DFT results

crystal & symmetry & functional & remark & result & measured \\
\hline
rhombohedral ZnBiO$_3$ & R3 & HSE06 & - & atomic volume 12.8 Å³/atom & - \\
tetragonal CuBaSeF & P4/nmm & HSE06 & - & enthalpy of formation -2.23 eV/atom & - \\
monoclinic BiHg$_3$Sr & Cm & r²SCAN with spin-orbit coupling & - & r2SCAN mean spin splitting at E$_F$ 167 meV & - \\
orthorhombic copper zinc silicon sulfide (Cu$_2$ZnSiS$_4$) & Pmn2$_1$ & r²SCAN with independent particles and HSE06's gap & - & ion-clamped dielectric constant within the independent-particle approximation (IPA) 6.21; spread in the absorption edge across light polarizations 0.24 eV; maximum theoretical power conversion efficiency (PCE) of a solar absorber layer 500 nm thick 5.8 %; optical absorption coefficient α at 589 nm 0.00 per μm & - \\
tetragonal lithium aluminum nitride (Li$_3$AlN$_2$) & I-42d & r²SCAN+rVV10 & - & enthalpy of formation -0.98 eV/atom & Li3AlN2 (Ia-3): formation enthalpy -567.8 kJ/mol (high-temperature oxide melt drop solution calorimetry) \\
hexagonal RhZr$_2$ & P6$_2$22 & r²SCAN & - & atomic volume 19.8 Å³/atom & - \\
1T-tin diselenide & P-3m1 & HSE06 & - & computed direct band gap 1.85 eV & smallest direct gap 1.62 eV (CdI2 type, single crystal, 300 K, forbidden direct transitions, optical absorption edge) \\
monoclinic AlHgCuBr$_6$ & C2 & HSE06 & - & computed energy band gap 2.54 eV & - \\
monoclinic ScCoAg$_4$O$_4$ & P2/m & r²SCAN, from the optical spectrum & - & intraband plasma energy ħω_p 3.11 eV & - \\
monoclinic ThRb$_2$Cs$_3$P$_3$ & C2/m & HSE06 & - & computed direct band gap 1.69 eV & - \\
monoclinic AuCuCl$_2$ & C2/c & r²SCAN & - & largest principal effective mass of holes 5.04 m_e; separation ΔE between the top valence band and the next lower band at the hole band edge 0.39 eV; closest approach in energy of the next band to the lowest conduction band in the vicinity of the CBM 0.30 eV; smallest separation ΔE$_{min}$ to the next band for near-edge hole states 0.30 eV; r2SCAN max(m$_e$*, m$_h$*) over all directions 5.04 m_e; larger of the electron and hole density-of-states effective masses (r2SCAN) 2.01 m_e & - \\
tetragonal VNaN$_2$ & I-42d & r²SCAN & - & atomic volume 13.4 Å³/atom & - \\
TiPN3 & Pmc21 & r²SCAN & - & slope of wavenumber versus pressure for the highest mode at the Brillouin zone centre 5.21 cm⁻¹ per GPa; mode Grüneisen parameter of the highest-frequency zone-center phonon 0.21; pressure derivative of the highest Raman-active phonon frequency 5.21 cm⁻¹ per GPa; bulk modulus under hydrostatic pressure 47 GPa; maximum phonon frequency ω$_{max}$ at the Gamma point (no NAC) 1186 cm-1 & - \\
rhombohedral ammonia gallane (Ga(NH$_3$)H$_3$) & R3m & r²SCAN+rVV10 & - & modulus of rigidity 7 GPa; Young's modulus of elasticity 17 GPa & - \\
Li7CaCuAl & R3m & a learned potential, which relaxed it where DFT didn't & - & V (MLIP-relaxed) 19.41 Å³/atom; formation energy after relaxation with a machine-learned potential only -0.017 eV/atom; distance to the convex hull for the structure optimised solely with a machine-learnt potential 62 meV per atom & - \\
orthorhombic NbTaSe$_2$Cl$_2$ & Pmn2$_1$ & r²SCAN & - & ε$_{elec}$ from r2SCAN 10.72 & - \\
Cd3AsCl3 & P-3m1 & HSE06 & - & computed direct band gap 2.54 eV & - \\
hexagonal SnPb$_3$SiS$_7$ & P6$_3$ & r²SCAN+rVV10 & - & net spin moment 0.00 Bohr magnetons per atom & - \\
Na2ThF6 & P321 & r²SCAN+rVV10 & - & computed energy band gap 7.36 eV & - \\
buetschliite (K$_2$CaC$_2$O$_6$) & - & r²SCAN, of the electrons alone, at long wavelengths & - & optical index n 1.572; birefringence Δn 0.157 & refractive index 1.605 (at 589 nm, in the basal plane) \\
tetragonal MgCu$_2$GeSe$_4$ & I-4 & r²SCAN+rVV10 & - & atomic volume 22.3 Å³/atom & - \\
tetragonal ZnSr$_2$O$_2$Br$_2$ & I4/mmm & r²SCAN+rVV10 & - & mass per unit volume 5.25 g/cm³; E$_{hull}$ (compound itself excluded from the hull) 5 meV per atom; crystal binding energy relative to isolated atoms 4.45 eV/atom & - \\
cubic cesium calcium bromide & - & r²SCAN+rVV10 & without LO-TO splitting & highest Γ-point phonon frequency 219 cm-1 & - \\
hexagonal cadmium telluride (CdTe) & P6$_4$22 & r²SCAN, of the electrons alone, at long wavelengths & - & birefringence Δn 0.346; optical index n 3.150 & CdTe (F-43m): refractive index 2.74 (single crystal, average index) \\